Simulation summary

* Cu2CdSnO4 (C2/m, #12), -1% equibiaxial strain in (001): DFT (PBEsol) elastic strain energy 2.068 meV per atom, avg. in-plane stress (+ = tension) -2.240 GPa
* HfZr2SnO8 (Pmm2, #25): PET-OMat-S (machine-learned potential) wavenumber of the lowest-lying optical phonon at the Brillouin zone centre (negative if imaginary) -65.34 1/cm
* low cristobalite (silicon dioxide): DFT (PBEsol) wavenumber of the lowest-lying optical phonon at the Brillouin zone centre (negative if imaginary) 45.13 1/cm, mean high-frequency relative permittivity 2.253, orientationally averaged refractive index in the long-wavelength limit 1.501, birefringence Δn (ne − no) -0.004; vs measured: electronic permittivity 2.21 (in the basal plane), refractive index 1.484 (α-cristobalite, at 589.2 nm), size of the birefringence 0.003 (α-cristobalite, at 589 nm, approximate value)
* LiPd2FeO4 (C2/m, #12): DFT (PBE) minimum first-shell distance around O 1.849 Å, longest center-to-vertex distance in the O coordination polyhedron 2.018 Å
* CdHgSSe (R3m, #160), -1.5% [0001] uniaxial strain: Stillinger-Weber (force field) cell volume per atom 26.2 Å³ per atom
* WC-type VN (P-6m2): PW91+SOC average Fermi velocity 2.461 10⁵ m/s
* W2Ti2Si3Ge (Pmm2, #25): vdW-DF cell volume per atom 15.7 Å³ per atom
* Ti2CrN3 (P-3m1): r2SCAN meta-GGA (remark: doubtful: it includes the strain energy of another functional's geometry) ΔEf -1.55 eV/atom